Measurements on Cr5S6 (P-31c) find a volume of 16.21 Å³/atom (diffraction). When murchisite (Cr₅S₆) is calculated with r2SCAN, the volume is 17 Å³/atom.
In the lab, Ca5(BO3)3F (Cm) shows a volume of 12.59 Å³/atom (diffraction). We ran r2SCAN on monoclinic Ca₅(BO₃)₃F (space group Cm) and found that its volume is 13 Å³/atom.
When trigonal ThPo₂ (space group P3̄m1) is calculated with r²SCAN+rVV10, the volume is 42 Å³/atom.
When a random alloy of BiV0.75As0.25O4 (space group I41/a) is calculated with r2SCAN, the volume is 13 Å³/atom.
We ran r2SCAN on cubic YNi₄In (space group F4̄3m) and found that its volume is 14 Å³/atom.
We ran r2SCAN on orthorhombic Cu₂HgSiSe₄ (space group Pmn2₁) and found that its volume is 23 Å³/atom.
Experiment gives Cu2SnS3 (Cc) a volume of 20.06 Å³/atom (293 K, diffraction). We ran r2SCAN on mohite (dicopper tin trisulfide) and found that its volume is 20 Å³/atom.
We ran r2SCAN on hexagonal Ta₃SiC₂ (space group P6₃/mmc) and found that its volume is 13 Å³/atom.
We ran r²SCAN+rVV10 on rhombohedral LaMgGeBr (space group R3̄m) and found that its volume is 29 Å³/atom.
When a random substitutional alloy of Fe₀.₂₅Se₀.₇₅O₂ (space group P4₂/mbc) is calculated with r²SCAN+rVV10 (remark: The cell didn't keep the structure that is given, since its atoms moved up to 1.6 Å from their sites, the atoms of one kind of site moved 0.96 Å together and it was strained by 8%, so its values are those of a distorted form), the volume is 14 Å³/atom.
In experiments on SrRuO3 (Pnma), the volume is 12.08 Å³/atom (diffraction). When rhombohedral SRO (space group R3̄c) is calculated with r2SCAN, the volume is 12 Å³/atom.
Measurements on NbSe2 (P63/mmc) find a volume of 21.44 Å³/atom (diffraction). When 2H-NbSe2 (space group P63/mmc) is calculated with r²SCAN+rVV10, the volume is 22 Å³/atom.
When a random alloy of RuSi0.5Zr0.5 (space group Pm-3m) is calculated with r2SCAN, the volume is 15 Å³/atom.
When LaYRu2Ga2 (space group P-3m1) is calculated with r2SCAN, the volume is 21 Å³/atom.
We ran r2SCAN on a random substitutional alloy of Sr₀.₅Ca₀.₅SiO₃ (space group P1̄) and found that its volume is 13 Å³/atom.
When a random alloy of Ni0.125Mg0.875MoO4 (space group P2/c) is calculated with r²SCAN+U, the volume is 11 Å³/atom.
When monoclinic Tl₃TiCl₇ (space group Cm) is calculated with r²SCAN+rVV10, the volume is 29 Å³/atom.
Experiment gives BaRuO3 (R-3m) a volume of 13.78 Å³/atom (diffraction). When 4H-barium ruthenate (space group P6₃/mmc) is calculated with r2SCAN, the volume is 14 Å³/atom.
When Cs2LiGaP2 (space group Ibam) is calculated with r²SCAN+rVV10, the volume is 27 Å³/atom.
We ran r²SCAN+rVV10 on a random substitutional alloy of HfSSe (space group P3̄m1) and found that its volume is 24 Å³/atom.
We ran r2SCAN on a random alloy of NiRhSi (space group Pnma) and found that its volume is 12 Å³/atom.
As measured, Ba4Y2Fe2O11 (Pmc21) has a volume of 15.66 Å³/atom (diffraction). When orthorhombic Ba₄Y₂Fe₂O₁₁ (space group Pmc2₁) is calculated with r²SCAN+U, the volume is 16 Å³/atom.
We ran r²SCAN+rVV10 on La2SnBr8 (space group C2/m) and found that its volume is 32 Å³/atom.
We ran r²SCAN+U on a random substitutional alloy of CaZr₀.₇₅V₀.₂₅O₃ (space group Pnma) and found that its volume is 12 Å³/atom.